| crystal | space group | system | method | remark | V/N [A^3/atom] | measured |
|---|---|---|---|---|---|---|
| Hf6SnBi2 | P-62m | P-62m-type order, 42% pairs of dissimilar atoms | PET-MAD-S 1.6 (machine-learned potential) | - | 22.8 | - |
| MgZn2O3 | P-3m1 | - | vdW-DF-cx | - | 9.8 | - |
| K2TaI6 | Fm-3m | - | DFT (PBEsol) | - | 38.8 | - |
| Rb2PbF2I4 | I4/mmm | - | hybrid DFT (HSE06) | - | 39.6 | - |
| Nb2Mo5 | R-3m | - | MS2 | - | 16.1 | - |
| Sr2ScAuO6 | Fm-3m | - | MACE-MPA-0 (machine-learned potential) | - | 13.4 | - |
| AsOFCl2 | P21/c | under 1 GPa pressure | HSE06+D3 | - | 22.0 | - |
| Zr4In2AlGa | Cmmm | under biaxial strain of +2% in the (001) plane | r2SCAN+D3(BJ) | - | 20.7 | - |
| rock salt zinc(II) selenide | - | under 4 GPa pressure | PET-MAD-S 1.6 (machine-learned potential) | - | 17.9 | ZnSe (F-43m) at ambient pressure: volume = 22.76 Å³/atom (diffraction) |
| Ir7Sn | Fm-3m | - | rev-vdW-DF2 | - | 15.0 | - |
| CrWB8 | Pmn21 | at 8 GPa | DFT (r2SCAN) | - | 7.8 | - |
| thortveitite (scandium disilicate) | - | under 3 GPa pressure | DFT (r2SCAN) | - | 11.3 | Sc2Si2O7 (C2/m) at ambient pressure: volume = 11.47 Å³/atom (diffraction) |
| SeO2Cl2 | Fdd2 | - | vdW-DF2 | - | 23.4 | - |
| LiMnO4 | Cmcm | - | BLYP | - | 13.4 | volume = 12.27 Å³/atom (diffraction) |
| C13H9NSe | P212121 | under 1 GPa pressure | rVV10 | - | 9.9 | C13H9NSe (P212121) at ambient pressure: volume = 10.91 Å³/atom (163 K, diffraction) |
| Li5PS | P4/mmm | - | DFT (PBEsol) | - | 13.9 | - |
| Ta2Co2Al | P4/mbm | - | DFT (r2SCAN) | - | 14.2 | - |
| Ta5MoSi8 | Amm2 | - | PET-OMAD-S (machine-learned potential) | - | 14.8 | - |
| CoMn | P-3m1 | - | PET-OMat-S (machine-learned potential) | - | 11.8 | - |
| corundum-type Ti2O3 | R-3c | +3% uniaxial strain along [1-100] | GFN1-xTB (tight binding) | - | 9.5 | unstrained Ti2O3 (R-3c): volume = 10.44 Å³/atom (diffraction) |
| CuMn2InTe4 | I-42m | - | DFT (r2SCAN) | - | 30.8 | - |
| AgPS | Pnma | - | hybrid DFT (HSE06) | - | 20.9 | - |
| Ni4Au3 | I4/mmm | - | BEEF-vdW | doubtful: it relaxed to a cell whose proportions differ from the given one's by over 8% | 14.3 | - |
| nickel monosilicide | C2/m | - | r2SCAN+SOC | - | 11.9 | NiSi (Pnma): volume = 12.09 Å³/atom (diffraction) |